Calculated properties

- ε-Cu3Sn in Pmmn, no. 59, (010) in-plane biaxial strain of -3.6%: HSE06 (remark: without LO-TO splitting) top zone-centre optical mode 227 1/cm
- In3GaSbAs3 in Amm2, no. 38, (100) plane strained biaxially by +3.6%, remaining dimensions unchanged: SevenNet-0 (machine-learned potential) lowest optical phonon frequency at Γ (imaginary shown as negative) 48.96 1/cm
- KLaIn2Br6 in R3, no. 146, constrained to the KYIn2Br6 lattice: HSE06 calculated E_g (direct) 4.110 eV
- Ba3CaFe2Se9 in P3m1: PBEsol (remark: not the ground state) magnetic moment per atom 0.00 μ_B/atom
- CaMg5Sb4 in P-3m1: PBEsol lowest optical phonon frequency at Γ (imaginary shown as negative) 45.95 1/cm
- MgZnSSe in Pmm2, no. 25, (001) in-plane biaxial strain of +2%: r2SCAN atomic volume 23.0 Å3/atom
- NbCdGa2 in P4/mmm, no. 123: PET-OMat-S (machine-learned potential) (remark: without LO-TO splitting) top zone-centre optical mode 201 1/cm
- Mn2As7P in P1, no. 1: SevenNet-l3i5 (machine-learned potential) (remark: doubtful) alloy formation enthalpy from the P-1 parent compounds MnP4 and MnAs4 23.41 meV per atom
- SrZn2O3 in Immm, no. 71: LDA formation energy per atom -2.18 eV/atom
- Hf2RuRh in Fm-3m, no. 225, constrained to the Ti2RuRh lattice: r2SCAN average nearest-neighbour interatomic distance 2.663 angstrom, ⟨d⟩ from the Hf site to its 8 NNs 2.663 angstrom
- LaSbO4 in I4_1/a, no. 88: HISS single-crystal elastic constant C13 80.62 GPa, single-crystal elastic constant C33 183.3 GPa, single-crystal elastic constant C44 46.15 GPa, Hill-averaged Poisson ratio 0.328, polycrystalline longitudinal elastic wave velocity v_l 5.569 km/s, polycrystalline shear wave velocity 2.817 km/s
- CdAt2 in R-3m, no. 166, under an applied pressure of 2 GPa: HSE06+D3 cell length a 4.276 angstrom, cell parameter along the c axis 20.41 angstrom, density 8.208 g/cc, average nearest-neighbour interatomic distance 3.044 angstrom, minimum first-shell distance around Cd 3.044 angstrom, distance from Cd to its farthest first-shell neighbor 3.044 angstrom
- BaAg2SnS4 in I222, -2.4% uniaxial strain along [010]: GW (G0W0 from HSE06) calculated band-gap energy 1.73 eV; vs measured: unstrained BaAg2SnS4 (orthorhombic, I222): band gap 1.77 eV (single crystal)
- Sc4As3S in Cmmm, no. 65, (001) in-plane biaxial strain of -2%: PET-MAD-S 1.6 (machine-learned potential) lowest optical phonon frequency at Γ (imaginary shown as negative) 101.9 1/cm
- CaZnGe in F-43m, no. 216, constrained to the CaZnSn lattice: r2SCAN N(E) within ~0.2 eV of E_F 0.077 states/eV per atom
- Hg2Sn2BiAs3 in C2, no. 5: PET-OMAD-S (machine-learned potential) atomic volume 29.4 Å3/atom
- BaAuP in I4_1md, no. 109: HSE06 (remark: doubtful: the gap is so narrow that the bands may be crossed or inverted) calculated band-gap energy 0.03 eV
- MgScCu in Cmcm, no. 63: MACE-MPA-0 (machine-learned potential) incompressibility 65 GPa
- CuAg3 in P-6m2, no. 187: PBEsol (remark: doubtful) Fermi-surface average of v_F 11.98 10⁵ m/s
- HgCN2 in R-3m, no. 166: PBEsol lowest optical phonon frequency at Γ (imaginary shown as negative) 132.6 1/cm
- Na2SbO3F in I4mm, no. 107: AM05 atomic volume 13.3 Å3/atom
- alpha-VIr in Cmmm, +1.2% uniaxial strain along [010]: WC N(E) within ~0.2 eV of E_F 0.666 states/eV per atom, Fermi-surface average of v_F 2.706 10⁵ m/s
- bcc SF6, under an applied pressure of 4 GPa: rVV10 calculated band-gap energy 5.45 eV
- HfIrGa in F-43m, no. 216: r2SCAN N(E) within ~0.2 eV of E_F 1.516 states/eV per atom, Fermi-surface average of v_F 2.393 10⁵ m/s
- Zn2SiO4-II, under an applied pressure of 9 GPa: PBEsol atomic volume 10.6 Å3/atom; vs measured: Zn2SiO4 (R-3) at ambient pressure: volume 12.52 Å³/atom (diffraction)
- BaCdGa in P6_3/mmc, no. 194: PET-OMAD-S (machine-learned potential) atomic volume 29.6 Å3/atom
- InGaN2 in P3m1, no. 156: vdW-DF-C09 calculated E_g (direct) 0.235 eV; vs measured: In0.5Ga0.5N (alloy, wurtzite, P63mc): band gap 1.75 eV (film, 295 K, optical absorption)
- MgTlBi in F-43m, no. 216: WC Hill-averaged Poisson ratio 0.314, polycrystalline longitudinal elastic wave velocity v_l 2.660 km/s, polycrystalline shear wave velocity 1.384 km/s, Debye temperature from elastic constants 148.3 K
- Y2Si3Al3 in Pmmm, no. 47: HSE12s calculated band-gap energy 0.00 eV
- CdInGaSe2Te2 in C2, no. 5, under an applied pressure of 4 GPa: r2SCAN+SOC calculated band-gap energy 1.40 eV
- Zr2Fe2Al in Immm, no. 71, uniaxial [100] strain of -3%: SevenNet-l3i5 (machine-learned potential) (remark: without LO-TO splitting) top zone-centre optical mode 304 1/cm
- KInO2 in P63/mmc, +2% biaxial strain in the (11-20) plane, other dimensions held: AM05 calculated E_g (direct) 2.123 eV